Sr₂Ag₈ZnHg in #187 by mBEEF -> formation energy per atom -0.25 eV atom⁻¹
Hf₂SnGeO₈ in #119 by PBEsol -> polycrystalline shear wave velocity 2.924 km s⁻¹, Debye temperature from elastic wave velocities 424.4 K
CaAgSeCl in R-3m by HSE06+D3 (remark: without LO-TO splitting) -> top zone-centre optical mode 259 cm-1
CsK₂TlCl₄ in #10, ε_biax = +1.6% in the (001) plane by HSE06 -> computed E_gap 5.10 eV
K3LaTb2S6 in C2/m by SCAN+rVV10 -> computed E_gap 1.21 eV
Na₄OI₂ in #139 by LDA (remark: doubtful: it includes the strain energy of another functional's geometry) -> formation energy per atom -1.51 eV atom⁻¹
CuPt₃Al₈ in #221 by MACE-MPA-0 (machine-learned potential) (remark: without LO-TO splitting) -> top zone-centre optical mode 303 cm-1
rock-salt SnTe in Fm-3m, +2% uniaxial strain along [110] by BLYP -> computed E_gap 0.28 eV [experiment: unstrained SnTe (Fm-3m): band gap = 0.2 eV]
VMo2 in I4/mmm by HISS -> density of states within about 0.2 eV of the Fermi energy 0.349 states/eV per atom, ⟨v_F⟩ 8.588 10⁵ m/s
Cd₃GeI₈ in #166, (0001) biaxial strain, ε_∥ = +1%, ε_⊥ = 0 by r²SCAN+rVV10 (remark: without LO-TO splitting) -> top zone-centre optical mode 150 cm-1
ScZr2N in Cmmm by HSE06 -> polycrystalline shear wave velocity 2.441 km s⁻¹, Debye temperature from elastic wave velocities 311.4 K
MoIr in P4/mmm by MS-B86bl -> (ρλ)_ab 7.005 10⁻¹⁶ Ω m², ρ × λ parallel to the c axis 9.042 10⁻¹⁶ Ω m²
Sn₃PbS₂Se₂ in #12 by r2SCAN (remark: doubtful: the cells may differ in a second way, such as a distortion that only some of them made, so their differences needn't come from the stated change) -> maximum phonon frequency at Γ (simulation cell) 201.0 cm-1
MgTi₂C in #194 by HSE06 -> computed E_gap 0.00 eV
FrBrCl in #12 by PET-MAD-S 1.6+D3(BJ) (machine-learned potential) (remark: without LO-TO splitting) -> top zone-centre optical mode 255 cm-1
Cs₂POF₅ in #107 by SevenNet-l3i5 (machine-learned potential) -> lowest zone-center optical phonon frequency (negative if imaginary) 52.77 cm-1